Volume, by material and method

### malayaite (CaSnSiO5)
| source | value | notes |
|---|---|---|
| PBE | 12.69 Å³/atom | calculated |
| r2SCAN | 12.25 Å³/atom | calculated |
| HSE06 | 12.29 Å³/atom | calculated |
| PBEsol | 12.25 Å³/atom | calculated |
| LDA | 11.8 Å³/atom | calculated |
| experiment | 12.13 Å³/atom | 300 K, diffraction |
| experiment | 12.17 Å³/atom | diffraction |

### C4H10F4GeS2 (P21/c)
| source | value | notes |
|---|---|---|
| r2SCAN+D3(BJ) | 9.9 Å³/atom | calculated |
| LDA | 9.165 Å³/atom | calculated |
| r2SCAN+rVV10+SOC | 9.787 Å³/atom | calculated |
| SevenNet-0+D3(BJ) (machine-learned potential) | 10.09 Å³/atom | calculated |
| rVV10 | 10.06 Å³/atom | calculated |
| experiment | 10.28 Å³/atom | 120 K, diffraction |

### TlC4O2F2 (P-1)
| source | value | notes |
|---|---|---|
| r2SCAN+rVV10 | 12.67 Å³/atom | calculated |
| r2SCAN | 13.33 Å³/atom | calculated |
| PBEsol | 13.67 Å³/atom | calculated |
| experiment | 13.59 Å³/atom | 293 K, diffraction |

### TbNi2Si2 (I4/mmm)
| source | value | notes |
|---|---|---|
| PBEsol | 14.46 Å³/atom | calculated |
| MACE-MPA-0 (machine-learned potential) | 15.26 Å³/atom | calculated |
| r2SCAN | 14.82 Å³/atom | calculated |
| PBE | 15.12 Å³/atom | calculated |
| experiment | 14.90 Å³/atom | diffraction |
| experiment | 14.95 Å³/atom | diffraction |

### C2H4CdCl2N4 (P21/c)
| source | value | notes |
|---|---|---|
| r2SCAN+rVV10 | 12.19 Å³/atom | calculated |
| experiment | 12.61 Å³/atom | 298 K, diffraction |

### B2 RuAl
| source | value | notes |
|---|---|---|
| PBE | 13.55 Å³/atom | calculated |
| PBE0 | 13.13 Å³/atom | calculated |
| LDA | 12.91 Å³/atom | calculated |
| RPBE | 13.79 Å³/atom | calculated |
| r2SCAN | 13.26 Å³/atom | calculated |
| experiment | 13.39 Å³/atom | diffraction |

### V6Si5 (Ibam)
| source | value | notes |
|---|---|---|
| r2SCAN | 12.93 Å³/atom | calculated |
| PBEsol | 12.71 Å³/atom | calculated |
| experiment | 13.22 Å³/atom | diffraction |

### π-phase Mg3FeAl9Si5
| source | value | notes |
|---|---|---|
| r2SCAN | 16.37 Å³/atom | calculated |
| PBE | 16.64 Å³/atom | calculated |
| experiment | 16.80 Å³/atom | diffraction |

### Cs2MgSn3Se8 (P212121)
| source | value | notes |
|---|---|---|
| r2SCAN | 35.11 Å³/atom | calculated |
| HSE06+D3 | 31.57 Å³/atom | calculated |
| PBE0 | 36.8 Å³/atom | calculated |
| LDA | 30.59 Å³/atom | calculated |
| PBE | 37.46 Å³/atom | calculated |
| experiment | 33.29 Å³/atom | 293 K, diffraction |

### GdCu5 (P6/mmm)
| source | value | notes |
|---|---|---|
| PBE | 15.22 Å³/atom | calculated |
| PBEsol | 14.44 Å³/atom | calculated |
| MACE-MPA-0 (machine-learned potential) | 15.38 Å³/atom | calculated |
| r2SCAN | 14.68 Å³/atom | calculated |
| SevenNet-l3i5 (machine-learned potential) | 15.12 Å³/atom | calculated |
| experiment | 14.93 Å³/atom | diffraction |

### hexagonal K3As
| source | value | notes |
|---|---|---|
| r2SCAN | 37.21 Å³/atom | calculated |
| HSE06 | 37.63 Å³/atom | calculated |
| LDA | 33.98 Å³/atom | calculated |
| PBE | 38.61 Å³/atom | calculated |
| PBEsol | 36.55 Å³/atom | calculated |
| experiment | 36.99 Å³/atom | diffraction |

### C4H7Cl3O (P21/c)
| source | value | notes |
|---|---|---|
| r2SCAN+rVV10 | 12.33 Å³/atom | calculated |
| experiment | 13.40 Å³/atom | 150 K, diffraction |